Computed values

When unstrained Cs2SiF6 (Fm-3m) is measured, the volume is 19.52 Å³/atom (diffraction). According to r2SCAN+D3(BJ), Cs2SiF6 [Fm-3m] (+1% uniaxial strain along [111]) has a volume of 19.1 Å³ per atom.
At the PBE level, MoRe [Cmm2, No. 35] shows a density of states within about 0.2 eV of the Fermi level of 0.926 states/eV per atom.
According to PBE+D3(BJ), Ti2Pt3Se10 [P-3m1] (-1.5% biaxial strain in the (11-20) plane, other dimensions held) (remark: doubtful) has a density of states within about 0.4 eV of the Fermi level of 0.307 states/eV per atom.
At the PBE level, Fe4O3F5 [Amm2, No. 38] (uniaxially strained by -2.25% along [010], zero transverse strain) shows a net magnetic moment of 0.04 μB per atom.
According to PBEsol, CoFe3B2 [Fmm2, No. 42] has a net magnetic moment of 1.09 μB per atom.
At the vdW-DF-cx level, CrTaTe4 [P2/m] (spins alternating (100) planes) (remark: doubtful: it includes the strain energy of another functional's geometry) shows an energy relative to the ferromagnetic start of -18.92 meV per Cr atom.
At the PBE level, MnVO2S2 [Pm, No. 6] (at 12 GPa) shows a net magnetic moment of 0.37 μB per atom.
According to HSE06@PBE, InGaAl2P4 [Pm] has a computed smallest direct gap of 2.093 eV.
At the HSE06@PBE level, ordered W0.5Mo0.5SeTe [P3m1, No. 156] (under +4.5% shear between [11-20] and [0001]) shows a computed band gap of 0.97 eV.
At the PBE level, ordered Ge0.25Si0.75 [Pmm2, No. 25] (at 3 GPa) (remark: doubtful) shows a mean electron effective mass of 0.32 electron masses.
At the PBEsol level, MoFeNi2P2 [Amm2] (-2% biaxial strain in the (001) plane) shows a density of states within about 0.4 eV of the Fermi level of 0.664 states/eV per atom, a spin polarisation near the Fermi level of -29.15 %, a largest spin moment on one atom of 1.562 μB, an energy relative to the unstrained cell of 10.45 meV/atom and a mean in-plane stress, positive in tension of -7.337 GPa.
At the PBE level, InGaPSb [Pmm2] shows a formation energy of -0.17 eV per atom.
At the PBEsol level, Ni3B [Pnma, No. 62] (at 6 GPa) shows a density of states within about 0.4 eV of the Fermi level of 0.855 states/eV per atom.
According to r²SCAN, Sc2Ge2S5 [P-3m1, No. 164] has a hole mass (harmonic mean over directions) of 0.377 m_e.
At the r2SCAN+D4 level, ordered CdS0.5Se0.5 [P4/mmm, No. 123] shows a volume of 21.4 Å³ per atom.
According to LDA, MnFe2Ni5 [C222, No. 21] ((001) biaxial strain, ε = +2%) has a density of states within about 0.2 eV of the Fermi level of 1.045 states/eV per atom, a spin polarisation near the Fermi level of -33.07 % and a largest spin moment on one atom of 2.759 μB.
Measurements on unstrained IrMnSb (C1_b half-Heusler, F-43m) find a saturation moment per atom of 1.27 μB. According to r²SCAN, IrMnSb [F-43m, No. 216] (using the NiMnSb cell parameters) has a net magnetic moment of 1.02 μB per atom.
At the LDA level, NbP [P63/mmc, No. 194] (initially wurtzite) shows a volume of 18.5 Å³ per atom.
According to LDA, BaCaRuO4 [I4mm, No. 107] has a net magnetic moment of 0.00 μB per atom.
Experimentally, BaZrO3 (Pm-3m) has a volume of 14.73 Å³/atom (diffraction). According to PET-OMAD-S (machine-learned potential), cubic BaZrO3 [Pm-3m] has a volume of 14.6 Å³ per atom.
At the PBEsol level, MnSiN2 [Pna21, No. 33] ((001) biaxial strain, ε = +1.2%) shows a net magnetic moment of 0.00 μB per atom.
According to r²SCAN, Zr4C3N [Pm-3m] has a volume of 12.8 Å³ per atom.
According to MACE-MPA-0 (machine-learned potential), CaZn5O6 [P3m1] (remark: doubtful: the cell is unstable against strain in DFT) has a shear modulus (Hill average) of 15.68 GPa, a Young's modulus (Hill average) of 44.93 GPa, an elastic constant C11 of 158.4 GPa, an elastic constant C12 of 91.60 GPa, an elastic constant C13 of 82.05 GPa and an elastic constant C33 of 176.3 GPa.
According to r²SCAN, LiFeS2 [P-3m1] has a net magnetic moment of 0.25 μB per atom.